Calculated properties

Compound & Space group & Case & Method & Remark & Result & experiment \\
\hline
InGaPAs & Pm & +2.4% biaxial strain in the (100) plane, other dimensions held & DFT-PBEsol & - & avg. NN distance r$_{NN}$ 2.463 Å; minimum first-shell distance around In 2.565 Å; longest center-to-vertex distance in the In coordination polyhedron 2.670 Å & - \\
ordered MoSe$_{0.5}$S$_{1.5}$ & - & two-dimensional crystal, in-plane strain: +0.8%, biaxial & DFT-PBE & - & reciprocal of the direction-averaged inverse hole effective mass 2.850 m_0; energy difference ΔE with respect to the unstrained lattice 1.634 meV per atom; mean in-plane 2D stress (positive = tensile) 1.214 N/m & - \\
Li$_{16}$Sb$_{2}$N$_{8}$O & R$\bar{3}$, rhombohedral & - & TPSS & doubtful: it includes the strain energy of another functional's geometry & E$_{f}$ -0.62 eV atom⁻¹ & - \\
L12 Pd$_{3}$Fe & - & (001)-plane biaxial strain: +2.4%, cell clamped out of plane & DFT-PBEsol & - & density of states within about 0.2 eV of the Fermi energy 0.948 states/eV per atom; mean Fermi speed 2.897 10⁵ m/s; DOS spin polarization near E$_{F}$ -48.33 %; highest spin magnetic moment among all atomic sites 3.292 μ_B; energy difference ΔE with respect to the unstrained lattice 19.73 meV per atom; mean biaxial stress (tension positive) 8.993 GPa & unstrained Pd3Fe (Cu3Au type, Pm-3m): ordered moment 2.73 μB (for Fe, 300 K, neutron diffraction and magnetization) \\
Mo2TiS3Se3 & - & sheet & LDA (VWN) & - & density of states within about 0.2 eV of the Fermi energy 0.437 states/eV per atom & - \\
Pd5AlI2 & - & sheet & DFT-PBEsol & - & density of states within about 0.2 eV of the Fermi energy 0.363 states/eV per atom & - \\
GdRh$_{3}$B & Pm$\bar{3}$m, cubic & -3.6% uniaxial strain parallel to [001] & DFT (LDA) & - & magnetic moment 1.40 μ_B/atom & unstrained GdRh3B (cubic perovskite, Pm-3m): saturation moment per atom 1.384 μB (powder, in a saturating field, SQUID magnetometry) \\
LaGa$_{3}$Te$_{4}$ & I422, tetragonal & - & PET-OMat-S (machine-learned potential) & - & lowest zone-center optical phonon frequency (negative if imaginary) -58.34 cm⁻¹ & - \\